Simulation summary

Compound & Space group & System & Theory & Result & observed \\
\hline
Fe5Ti3O12 & P1, #1 & - & r2SCAN meta-GGA & site magnetic moment (max.) 3.70 Bohr magnetons; spontaneous magnetization 0.68 T; E(lowest non-FM order) − E(FM) -65 meV per magnetic atom & - \\
Ni4Rh5H3 & Immm & - & r2SCAN meta-GGA & site magnetic moment (max.) 0.89 Bohr magnetons; spontaneous magnetization 0.73 T; absolute spin polarisation at the Fermi level 50 %; E(lowest non-FM order) − E(FM) 47 meV per magnetic atom & - \\
CuTa2WS6 & Cc, #9 & - & DFT (PBE) & magnetic moment per atom 0.00 Bohr magnetons per atom & - \\
MgMnNbVO6 & R3 & - & r2SCAN meta-GGA & magnetic moment per atom 0.30 Bohr magnetons per atom & - \\
CsCr5Te8 & C2/m, #12 & - & r2SCAN meta-GGA & site magnetic moment (max.) 3.23 Bohr magnetons; spontaneous magnetization 0.44 T; absolute spin polarisation at the Fermi level 98 %; E(lowest non-FM order) − E(FM) 11 meV per magnetic atom & - \\
Sr2ZnN2 & I4/mmm, #139 & - & r2SCAN+rVV10 & magnetic moment per atom 0.00 Bohr magnetons per atom & - \\
CaMnGe & P4/nmm, #129 & - & r2SCAN+rVV10 & ΔEf -0.63 eV per atom & - \\
Ca2Co4GaP3 & Amm2, #38 & - & r2SCAN meta-GGA & atomic volume 14.7 Å^3/atom & - \\
LiBeN & I-4 & - & r2SCAN meta-GGA & atomic volume 7.1 Å^3/atom & LiBeN (P21/c): volume = 8.58 Å³/atom (diffraction) \\
Na3Li4Ca4Bi5 & I-4, #82 & - & r2SCAN meta-GGA & magnetic moment per atom 0.00 Bohr magnetons per atom & - \\
WTeBr4 & I4, #79 & - & r2SCAN+rVV10 & atomic volume 32.8 Å^3/atom & - \\
NaFe2OsO6 & R3, #146 & - & r2SCAN meta-GGA & magnetic moment per atom 0.70 Bohr magnetons per atom & - \\
Y3Pb & Pm-3m, #221 & - & r2SCAN meta-GGA & mass density 6.67 g/cm3; formation energy with respect to competing phases 119 meV per atom; atomisation energy per atom 4.17 eV per atom; N(EF) 0.58 per eV per atom & - \\
huntite-type HoAl3(BO3)4 & - & - & DFT (PBE) & ΔEf -2.81 eV per atom & - \\
Ba2TaO3N & I4mm, #107 & - & r2SCAN meta-GGA & r2SCAN electronic dielectric constant 4.83 & - \\
TlNbO4 & P2/c, #13 & start: r²SCAN & G0W0 from r2SCAN & G0W0-corrected r2SCAN minimum direct band gap 3.69 eV; Eg,dir − Eg (G0W0 on r2SCAN) 0.15 eV & - \\
Sr2La2Ni2O7 & C2/m, #12 & - & r2SCAN+U & site magnetic moment (max.) 1.52 Bohr magnetons; spontaneous magnetization 0.00 T; E(lowest non-FM order) − E(FM) -104 meV per magnetic atom & - \\
InVO4 & I-4 & - & DFT (PBE) & ΔEf -1.97 eV per atom & - \\
WTe2 & Pnma, #62 & - & r2SCAN meta-GGA & atomic volume 27.9 Å^3/atom & - \\
Zr2NBr2 & P-3m1, #164 & - & rev-vdW-DF2 & calculated energy gap 0.00 eV & - \\
CaThH6 & P4/mmm & - & r2SCANh & atomic volume 9.6 Å^3/atom & - \\
PbGd2Te4 & P2/m, #10 & - & r2SCAN+rVV10 & atomic volume 35.9 Å^3/atom & - \\
SiBO3 & R-3c, #167 & - & DFT (PBE) & atomic volume 9.1 Å^3/atom & - \\
FeTeCl7 & P1, #1 & - & r2SCAN+rVV10 & atomic volume 28.0 Å^3/atom & volume = 29.35 Å³/atom (diffraction) \\